Calculated properties

Formula  Symmetry  Case  Functional  Result  measured
MgCd2Se2Te  Cm  fixed MgZn2Se2Te cell  LDA  calculated lowest direct band-gap energy E_dir 1.116 eV  -
ScGe2NbO6  Amm2  -  CAM-B3LYP  calculated lowest direct band-gap energy E_dir 7.123 eV  -
Ag2ZrCl6  R-3  biaxially strained by +2% in the (0001) plane  HSE06+D3(BJ)  calculated lowest direct band-gap energy E_dir 4.244 eV; strain energy 2.447 meV atom⁻¹; avg. in-plane stress (+ = tension) 0.801 GPa  -
Zr2Pt2GaP  I-42d  -  r²SCAN  calculated lowest direct band-gap energy E_dir 1.297 eV  -
Na2AsF5  I4mm  -  QSGW  calculated lowest direct band-gap energy E_dir 10.02 eV  -
AgInSeTe  I2_12_12_1  -  HSE06  calculated lowest direct band-gap energy E_dir 0.931 eV  -
InAl2NP2  P3m1  at a pressure of 16 GPa  rVV10  calculated lowest direct band-gap energy E_dir 0.375 eV  -
6H-CdI2  P3m1  -  evGW0@r2SCAN  calculated lowest direct band-gap energy E_dir 4.077 eV  CdI2 (P63mc): smallest direct gap 3.8 eV (at an unstated temperature, by optical reflectivity, on a single crystal)
1T-HfSe2  P-3m1  -1.6% [11-20] uniaxial strain  HSE06+D3(BJ)  calculated lowest direct band-gap energy E_dir 1.903 eV; strain energy 2.553 meV atom⁻¹; σ_uniaxial (tensile > 0) -2.141 GPa  unstrained HfSe2 (1T, P-3m1): smallest direct gap 2.02 eV (reflectivity)
CaCO3  Imm2  -  PBEsol  calculated lowest direct band-gap energy E_dir 5.071 eV  -
CaAgSbO4  I-4  -  HSE06  calculated lowest direct band-gap energy E_dir 3.012 eV; mh* (harmonic average over directions) 6.197 m_e  -
He  Pm-3n  -  HSE06+D3  calculated lowest direct band-gap energy E_dir 17.78 eV  -